Computed values

1. trigonal Fe2Sb2Sr [#164]: hybrid DFT (HSE06) (remark: doubtful: it relaxed to a cell whose proportions differ from the given one's by over 8%) volume 26.4 Å³ per atom
2. trigonal As4Bi4Cd3Hg [#156]: r²SCAN+SOC volume 26.8 Å³ per atom
3. monoclinic BaO7SrV2 [#5]: rev-vdW-DF2 volume 17.3 Å³ per atom
4. tetragonal MgRu2V [#123]: MS-PBEl volume 14.2 Å³ per atom
5. cubic NbTiVW [#216]: mBEEF volume 15.5 Å³ per atom
6. trigonal Pb2SSnTe2 [#156], under 1.5 GPa pressure: HISS volume 29.9 Å³ per atom
7. monoclinic TiZr5 [#12]: PET-OMat-S (machine-learned potential) volume 22.0 Å³ per atom
8. orthorhombic AlAs3In3Sb [#25]: DFT (LDA) volume 27.5 Å³ per atom
9. orthorhombic La2O5Ti [#63]: DFT (r2SCAN) volume 16.5 Å³ per atom; vs expt.: La2O5Ti (Pnma): volume 15.47 Å³/atom (diffraction)
10. monoclinic As2BrCClSr2 [#8]: WC volume 28.6 Å³ per atom
11. rhombohedral CGe2Si2 [#160], +2.4% equibiaxial strain in (0001): DFT (r2SCAN) volume 17.6 Å³ per atom
12. FeNbO4 [F222]: DFT (r2SCAN) volume 12.3 Å³ per atom; vs expt.: FeNbO4 (P2/c): volume 10.82 Å³/atom (diffraction)
13. tetragonal Ga2Ru [#123]: DFT (r2SCAN) volume 16.7 Å³ per atom
14. tetragonal CsHgLiSe2 [#119]: hybrid DFT (HSE06) volume 29.0 Å³ per atom
15. alpha′-Ga2S3 [#9]: DFT (LDA) volume 20.7 Å³ per atom; vs expt.: volume 21.34 Å³/atom (294 K, diffraction)
16. Pt3Ag2Cu [P-3m1]: hybrid DFT (HSE06) volume 15.3 Å³ per atom
17. CaGaN [P4/nmm]: optB88-vdW volume 16.2 Å³ per atom; vs expt.: volume 16.05 Å³/atom (diffraction)
18. rhombohedral Bi2S3Sb2Se3 [#160]: DFT (LDA) volume 24.9 Å³ per atom
19. orthorhombic BaO10Si2Sr5 [#42]: DFT (r2SCAN) volume 14.7 Å³ per atom
20. triclinic BeCu2GeSeTe3 [#1]: hybrid DFT (HSE06) volume 24.3 Å³ per atom
21. rhombohedral MgSeTe4Zn4 [#160], under 4 GPa pressure: PET-MAD-S 1.6 (machine-learned potential) volume 26.3 Å³ per atom
22. monoclinic C2Nb3Si2V [#6]: optB88-vdW volume 13.7 Å³ per atom
23. Mg2CaI6 [C2/m]: DFT (LDA) volume 34.1 Å³ per atom
24. In2GeO [I-42d]: MACE-MPA-0 (machine-learned potential) volume 22.3 Å³ per atom
25. monoclinic Br4GeK2 [#12]: BEEF-vdW volume 34.2 Å³ per atom
26. tetragonal GaNi2Zr3 [#123]: DFT (r2SCAN) volume 17.1 Å³ per atom
27. rhombohedral O6Sc2TiZn [#148]: DFT (LDA) volume 10.8 Å³ per atom
28. monoclinic Al2GaN4Sc [#6], under 4 GPa pressure: DFT (PBEsol) volume 11.3 Å³ per atom
29. tetragonal Br2I2La3O4Y [#107]: r²SCAN+D3(BJ)-ATM volume 23.7 Å³ per atom
30. tetragonal ClHIn [#139], under 4 GPa pressure: r²SCAN-L volume 19.9 Å³ per atom
31. hexagonal CrIr3Mn3V [#187]: DFT (PBEsol) volume 12.3 Å³ per atom
32. trigonal CsI3K2 [#164]: DFT (r2SCAN) volume 49.0 Å³ per atom